DFT results

With HSE06, we obtain for K substituting for La (next to 2 As, 1 Sb and 3 Te) in La6Sb2AsTe3 [P-1] (1 in 18) an average DOS within approximately ±0.4 eV of the Fermi level of 0.315 states/eV per atom.

Calculations on Fe2AlCd11 [Cm] with MACE-MPA-0 (machine-learned potential) yield a S-wave velocity of the polycrystalline material of 1.443 km s⁻¹ and a θD^el of 176.3 K.

With HSE06, we obtain for the barium zinc oxysulfide (100) surface [Pca21] (15.6 Å thick film) a calculated bandgap of 3.1 eV. Measurements on bulk BaZnOS (Cmcm) find a band gap of 3.9 eV (powder, diffuse reflectance).

Calculations on substitutional vanadium on the Sn site in a sheet of HfSnPtSe6 (1 out of 4) with r²SCAN yield a work function φ of 5.9 eV.